Calculated properties

| Formula | Space group | Functional | Result | experimental value |
|---|---|---|---|---|
| PbSr5Te6 | #12 | r2SCAN+rVV10 | CBM effective mass 0.38 m0 | - |
| LaIrH6 | R-3m | r2SCAN shifted to the HSE06 gap | n(0) 2.50; ε∞ 6.27; index of refraction at 589 nm 2.66; zero-frequency electronic birefringence Δn(0) 0.257; birefringence value (Δn) at λ = 589 nm 0.317; Abbe number 12 | - |
| RbK2PdF6 | P21/c | DFT-r2SCAN | valence band effective density of states Nv at 300 K 1.3e+21 per cm³; energy offset ΔE to the next same-spin valence band 0.00 eV; absolute VBM↑–VBM↓ separation 1.17 eV | - |
| RuCd2Na3O6 | #12 | r2SCAN shifted to the HSE06 gap | n(0) 2.21; ε∞ 4.89; index of refraction at 589 nm 2.43; zero-frequency electronic birefringence Δn(0) 0.267; birefringence value (Δn) at λ = 589 nm 0.444; photon energy at which the direct absorption coefficient reaches 1 μm⁻¹ 2.53 eV | - |
| Zn10Ag2Sc | #69 | DFT-r2SCAN | Sc 3d contribution to N(EF) in states per eV per Sc atom 1.63; Ag 4d contribution to N(EF) in states per eV per Ag atom 0.061; Zn 3d contribution to N(EF) in states per eV per Zn atom 0.008 | - |
| Co2CaSi4O12 | #5 | DFT-HSE06 | calculated min. direct gap 2.84 eV | - |
| GeTe | Cmcm | r2SCAN+rVV10 | in-plane electron mass 0.088 m0; m*_DOS (electrons) 0.43 m0; effective DOS Nc (T = 300 K) 7e+18 per cm³; energy of the next conduction band above the lowest one 0.20 eV; effective mass of a hole (m*h) 0.075 m0; hole eff. mass (in-plane) 0.050 m0 | GeTe (R3m): hole mass = 0.3 m_e (2e+20 carriers per cm³, density-of-states) |
| Bi2RuZr4 | #140 | DFT-r2SCAN | mean Bader effective charge QB of Zr 1.21 e; mean Bader effective charge QB of Ru -2.16 e; mean Bader effective charge QB of Bi -1.33 e | - |
| CrGeTe6 | C2/m | r2SCAN+rVV10 | centroid of the occupied Te 5s PDOS (EF = 0) -11.22 eV; tellurium 5p occupation number per atom 4.1; centroid of the occupied Te 5p PDOS (EF = 0) -2.87 eV | - |
| In5Co2La4 | #10 | DFT-r2SCAN | ρλ figure of merit along the worst transport axis 30.0 ×10⁻¹⁶ Ω m²; spin polarization P of the electric current 19 % | - |
| SrCu9Al4 | I4/mcm | DFT-r2SCAN | unscreened Drude plasma energy 4.45 eV; lowest unscreened intraband plasma energy over electric-field directions 4.00 eV; energy of the lowest plasmon mode 13.47 eV; negative of the ratio of the real to the imaginary part of the permittivity at 633 nm 0.91; solar absorptance at zero transmittance 28 %; daylight transmittance of a 10 nm film 35 % | - |
| CrGeOS | #8 | DFT-r2SCAN | mean Bader effective charge QB of Cr 1.33 e; mean Bader effective charge QB of Ge 0.95 e; mean Bader effective charge QB of O -1.30 e; mean Bader effective charge QB of S -0.98 e | - |
| C8H8K2O8Zn | C2/c | DFT-HSE06 | calculated Eg 6.55 eV | - |
| C15 Laves phase CeMg2 | Fd-3m | DFT-r2SCAN | V/N 27.6 Å³ per atom | - |
| Al3Ac2Si | #25 | DFT-r2SCAN | average QTAIM atomic volume of Ac 28.4 Å³; average QTAIM atomic volume of Al 21.9 Å³; average QTAIM atomic volume of Si 34.3 Å³ | - |
| CaS2O7 | P-1 | DFT-r2SCAN | ΔEf -1.92 eV/atom | - |
| Mn5As4 | #36 | DFT-r2SCAN | ρλ figure of merit along the worst transport axis 55.3 ×10⁻¹⁶ Ω m²; spin polarization P of the electric current 33 % | - |
| ThTl2Br4Cl2 | #12 | DFT-HSE06 | calculated min. direct gap 4.45 eV; calculated band-gap energy (incl. SOC) 4.07 eV; calculated lowest direct bandgap including spin-orbit interaction 4.14 eV | - |
| C2H4N6O | #34 | r2SCAN+rVV10 | V/N 9.5 Å³ per atom | volume = 9.98 Å³/atom (93 K, diffraction) |
| PbCu(SO4)(OH)2 | P21/m | r2SCAN+rVV10 | m*_DOS (electrons) 3.3 m0; effective DOS Nc (T = 300 K) 1.5e+20 per cm³; energy offset of the next same-spin conduction band 0.00 eV; energy separation to the opposite-spin conduction band minimum 1.79 eV; effective mass of a hole (m*h) 2.6 m0; hole DOS effective mass 3.2 m0 | - |
| Au2CaSi | #63 | DFT-r2SCAN | V/N 20.9 Å³ per atom | - |
| PdBF5 | #85 | GW (G0W0 from r2SCAN) | calculated Eg 4.04 eV | - |
| CaInSb | Cmcm | r2SCAN+rVV10 | centroid of the occupied Sb 5p PDOS (EF = 0) -2.67 eV | - |
| ZnRa3Ge2O8 | #164 | DFT-r2SCAN | main component Vzz of the EFG tensor at Zn -0.71 ×10²¹ V/m²; Zn-site field-gradient asymmetry parameter 0.00; Zn quadrupolar coupling constant CQ (absolute value) 2.09 MHz; highest NQR transition frequency for Zn 0.626 MHz; main component Vzz of the EFG tensor at Ge -7.01 ×10²¹ V/m²; Ge-site field-gradient asymmetry parameter 0.00 | - |